r2SCAN+rVV10 gives LiTl2AgTe2 (space group Ibam, No. 72) a mean net atomic charge of Li from Bader analysis of 0.88 e, a mean net atomic charge of Tl from Bader analysis of 0.43 e, a mean net atomic charge of Ag from Bader analysis of 0.11 e and a mean net atomic charge of Te from Bader analysis of -0.92 e.
r2SCAN gives La3Ir2Si3 (space group Cmcm) a Fermi-level density of states of 0.66 per eV per atom.
r2SCAN gives CaMg2Au (space group Cmcm, No. 63) an interband contribution to ε_2 at 3 eV of 5.1 and an interband contribution to ε_2 at 5 eV of 3.4.
r2SCAN+rVV10 gives Cs8Au4HBr3 (space group R-3m) a main component V_zz of the EFG tensor at H of 0.00 ×10²¹ V/m², a main component V_zz of the EFG tensor at Br of -0.51 ×10²¹ V/m², a Br-site field-gradient asymmetry parameter of 0.85, an absolute value of the nuclear quadrupole coupling constant of bromine of 3.79 MHz and a frequency of the uppermost Br NQR line of 2.11 MHz.
r2SCAN gives Ti6NbAl5 (space group Cmmm, No. 65) a 3d-projected local density of states at the Fermi level per eV per titanium atom of 1.25, a 4d-projected local density of states at the Fermi level per eV per niobium atom of 0.46 and a 3p-projected local density of states at the Fermi level per eV per aluminum atom of 0.13.
r2SCAN+rVV10 predicts that BiIn2SnSe4 (space group P2/m, No. 10) has a DOS at E_F with SOC of 0.32 per eV per atom.
r2SCAN+U gives NiHfAsO6 (space group P4_2nm, No. 102) a Ni-projected spin moment magnitude from a calculation with spin-orbit coupling of 1.17 μB and a total m_s (with SOC) of 1.00 μB per formula unit.
r2SCAN gives MnNiCu2 (space group I4/mmm) a R at λ = 450 nm of 56 %, a R at λ = 550 nm of 56 %, a R at λ = 633 nm of 55 % and a R at λ = 650 nm of 54 %.
r2SCAN predicts that Ca2YbReO6 (space group P21/c) has an Yb-projected spin moment magnitude from a calculation with spin-orbit coupling of 0.60 μB, a Re-projected spin moment magnitude from a calculation with spin-orbit coupling of 0.77 μB and a total m_s (with SOC) of 1.03 μB per formula unit.
Experiment gives BaZrS3 (Pnma) a band gap of 1.81 eV (distorted perovskite, ceramic, 300 K, photoluminescence) and a band gap of 1.7 eV (distorted perovskite, powder, photoluminescence and diffuse reflectance). HSE06 predicts that perovskite BaZrS3 (space group Pnma) has a computed minimum direct energy gap of 1.80 eV and a computed energy gap including spin-orbit interaction of 1.76 eV.
r2SCAN gives LiYCuIn (space group F-43m, No. 216) a computed band gap of 0.00 eV.
r2SCAN predicts that BiCmO3 (space group C2/m, No. 12) has a cell volume per atom of 15.7 Å3/atom.